CuNiIrS4 (Imma), neutral Cu vacancy, 28-atom cell / PBEsol / average outward breathing displacement of the defect's nearest neighbours: 0.027 angstrom / maximum atomic displacement in the host lattice: 0.081 angstrom
triclinic ordered InAs0.75Sb0.25 (P1), neutral missing indium atom (v_In) (site 5 of 5), simulation box of 32 atoms / HSE06 (remark: doubtful: a missing or small moment may come from starting with too little spin, or none) / calculated occupied-unoccupied gap: 0.000 eV
TaRh2 (Cmcm), (001) surface, 3.9 Å film / HSE06 / calculated band-gap energy: 0.00 eV
monoclinic AgInSe2 (C2/m) / PBEsol / volume: 21.7 Å³ per atom [measured: AgInSe2 (I-42d): volume 27.27 Å³/atom (diffraction)]
monoclinic PdAu3Sn6 (P2_1/c) / r2SCAN (remark: without LO-TO splitting) / top zone-centre optical mode: 181 cm-1
orthorhombic ordered Ba0.5Sr0.5FeRhP2 (C222) / PBEsol / DOS near EF (about ±0.4 eV): 0.455 states/eV per atom / G_Hill: 57.32 GPa / Hill Young's modulus EH: 144.1 GPa / maximum zone-centre phonon frequency ω_max of the modelled cell: 430.1 cm-1 / mixing enthalpy with respect to I-4m2 BaFeRhP2 and I-4m2 SrFeRhP2: 6.769 meV per atom / νH: 0.257
tetragonal TiP (I4_1md) / r2SCAN / volume: 15.6 Å³ per atom
trigonal Ga2Al4N3P3 (P3m1), tin substitutional on gallium (Sn_Ga) (4-fold site), 1 of 8 replaced / LDA (remark: doubtful: it includes the strain energy of another functional's geometry) / substitutional energy: 1.55 eV
tetragonal Co3Ga2 (P4/mmm), (110) surface, film 4.0 angstroms in thickness / PET-OMat-S (machine-learned potential) / E_surf: 1.51 J m⁻²
MoO3-II (P21/m), Bi substituting for Mo, 12.5% Bi / r2SCAN+rVV10 / net spin magnetisation per cell: 1 μ_B
tetragonal Y6Sn3N2 (I4/mmm) / PBEsol / calculated band-gap energy: 0.00 eV
CoNi2Al2, (001) film, about 7 Å thick (on the ordered crystal's own axes), with Pt for the outermost Ni / HSE12s / work function Φ: 5.43 eV
tetragonal Ti2WRh (P4/mmm) / PET-OMat-S (machine-learned potential) / B0: 190 GPa
Nb3WMo6 (P21/m), (100) surface, 15.0 Å film / HSE06 / DOS near EF (about ±0.2 eV): 0.506 states/eV per atom
monoclinic SnPt3Se8 (C2/m), neutral missing selenium atom (v_Se) (site 3 of 4), simulation box of 24 atoms / r2SCAN+SOC / calculated occupied-unoccupied gap: 0.000 eV
tetragonal Sc3PdAg2 (P4/mmm), (110) surface, film 9.4 angstroms in thickness / vdW-DF-C09 / DOS near EF (about ±0.2 eV): 0.947 states/eV per atom
rhombohedral CoPdNi5 (R3m), (11-20) surface, film 5.0 angstroms in thickness / r2SCAN / E_surf: 2.17 J m⁻²
monoclinic TiSnPtS6 (Cm), freestanding sheet, layer count 2 / rVV10 / orientationally averaged effective hole mass (harmonic average): 0.396 m₀
Ti2Si3Nb2C7 (Cm), Mo substituting for Nb (site 2 of 2), 1 in 6 / r2SCAN+SOC (remark: doubtful: it includes the strain energy of another functional's geometry) / substitutional energy: 0.98 eV
tetragonal ordered KMgAs0.5Sb0.5 (P4mm) / r2SCAN+SOC / electron band mass: 0.20 m₀
CsBiSTe (R3m), neutral S vacancy, 28-atom cell / HSE06 / calculated largest energy gap near the Fermi level: 1.174 eV / calculated occupied-unoccupied gap: 0.928 eV
monoclinic Ge3Si2C (Cm) / LDA / DOS near EF (about ±0.4 eV): 0.096 states/eV per atom
tetragonal YNbO4 (I4_1/a) / HLE16 / optical absorption threshold at 10 per micron: 4.101 eV / optical reflectance for 589 nm light: 15.02 % / refractive index at 589 nm: 2.266 / optical extinction coefficient at a wavelength of 589 nm: 0.000 / refractive index at 193 nm: 2.394 / optical extinction coefficient at a wavelength of 193 nm: 0.776
La4O (R-3m), Cl substituting for O, 1 in 7 / PBEsol (remark: doubtful) / substitutional energy: 2.37 eV